DFT results

When SrAl<sub>2</sub>S<sub>4</sub> (I422) (lattice parameters set to BaAl<sub>2</sub>S<sub>4</sub> values) is calculated with PET-OMat-S (machine-learned potential), the lowest optical phonon at the zone centre (negative if imaginary) is 34.40 cm⁻¹. When fcc Pd (+1.6% uniaxial strain parallel to [111]) is calculated with r2SCAN, the density of states within about 0.2 eV of the Fermi level is 2.132 states/eV per atom, the mean Fermi velocity is 2.942 10⁵ m/s, the Drude plasma energy (mean over directions) is 7.341 eV, the Drude plasma energy (in the basal plane) is 7.488 eV, the Drude plasma energy (along c) is 7.037 eV and the resistivity times mean free path, ρλ (mean over directions) is 4.470 10⁻¹⁶ Ω m². As measured, unstrained Pd (Fm-3m) has a plasma energy of 5.67 eV (from infrared Drude fit, optical), a plasma energy of 5.46 eV (Drude fit by eye to infrared optical constants) and a plasma energy of 5.5 eV.